Calculated properties

Calculations on Ru<sub>2</sub>AgCu<sub>3</sub> (Amm2, no. 38) (pressurized to 6 GPa) with r2SCAN meta-GGA (remark: without LO-TO splitting) yield a highest phonon wavenumber at q = 0 (without LO–TO splitting) of 248 cm^-1. Calculations on BiRhI<sub>6</sub> (C2, no. 5) with PET-MAD-S 1.6+D3(BJ) (machine-learned potential) (remark: without LO-TO splitting) yield a highest phonon wavenumber at q = 0 (without LO–TO splitting) of 196 cm^-1. With HSE06 hybrid DFT, we obtain for Na<sub>2</sub>HfTeO<sub>6</sub> (R-3, no. 148) (remark: without LO-TO splitting) a highest phonon wavenumber at q = 0 (without LO–TO splitting) of 885 cm^-1. Calculations on La<sub>3</sub>In<sub>2</sub> (Immm, no. 71) (under biaxial strain of -1.2% in the (010) plane) with r2SCAN meta-GGA (remark: without LO-TO splitting) yield a highest phonon wavenumber at q = 0 (without LO–TO splitting) of 150 cm^-1. With rVV10, we obtain for Sn<sub>2</sub>GeSSe<sub>5</sub> (P3m1, no. 156) (strained +3.6% in shear between [11-20] and [1-100]) (remark: without LO-TO splitting) a highest phonon wavenumber at q = 0 (without LO–TO splitting) of 283 cm^-1. Calculations on tetragonal KCsLiVTe₄ (I4̄, tetragonal) with PET-MAD-S 1.6+D3(BJ) (machine-learned potential) (remark: without LO-TO splitting) yield a highest phonon wavenumber at q = 0 (without LO–TO splitting) of 325 cm^-1. Calculations on Ba2SrMn2O8 (R-3m) (-0.75% biaxial strain in the (0001) plane) with r2SCAN meta-GGA (remark: without LO-TO splitting) yield a highest phonon wavenumber at q = 0 (without LO–TO splitting) of 874 cm^-1. With HSE06+D3, we obtain for COS (R3m, no. 160) (pressurized to 1.5 GPa) (remark: without LO-TO splitting) a highest phonon wavenumber at q = 0 (without LO–TO splitting) of 2097 cm^-1. Measurements on COS (R3m) find a highest zone-centre phonon of 2004 cm⁻¹ (film, 65 K, infrared transmission at normal incidence). With optB88-vdW, we obtain for Cd<sub>2</sub>Ag<sub>3</sub> (Immm, no. 71) (-4.5% uniaxial strain parallel to [001]) (remark: without LO-TO splitting) a highest phonon wavenumber at q = 0 (without LO–TO splitting) of 153 cm^-1. With DFT (PBEsol), we obtain for CaZrPt<sub>2</sub>Al (I-4m2, no. 119) (remark: without LO-TO splitting) a highest phonon wavenumber at q = 0 (without LO–TO splitting) of 312 cm^-1. Calculations on GeSe (Cmcm, no. 63) (same cell size and shape as GeTe) with r2SCAN+rVV10 (remark: without LO-TO splitting) yield a highest phonon wavenumber at q = 0 (without LO–TO splitting) of 286 cm^-1. As measured, unstrained GeSe (gamma, hexagonal layered, P63mc) has a highest zone-centre phonon of 269 cm⁻¹ (Raman spectroscopy). Calculations on Sr<sub>2</sub>SnPbSi (Pm, no. 6) with HSE06 hybrid DFT (remark: without LO-TO splitting) yield a highest phonon wavenumber at q = 0 (without LO–TO splitting) of 287 cm^-1. With r2SCAN meta-GGA, we obtain for NaCd2GaO4 (I-42m) (on the lattice of AgCd2GaO4) (remark: without LO-TO splitting) a highest phonon wavenumber at q = 0 (without LO–TO splitting) of 631 cm^-1. Calculations on AcCuTeO<sub>6</sub> (P312, no. 149) with DFT (PBEsol) (remark: without LO-TO splitting) yield a highest phonon wavenumber at q = 0 (without LO–TO splitting) of 681 cm^-1. With SevenNet-l3i5 (machine-learned potential), we obtain for KMgTlF<sub>4</sub> (I4mm, no. 107) (remark: without LO-TO splitting) a highest phonon wavenumber at q = 0 (without LO–TO splitting) of 419 cm^-1. Calculations on InAlS2 (I4/mcm) with PET-OMAD-S (machine-learned potential) (remark: without LO-TO splitting) yield a highest phonon wavenumber at q = 0 (without LO–TO splitting) of 501 cm^-1.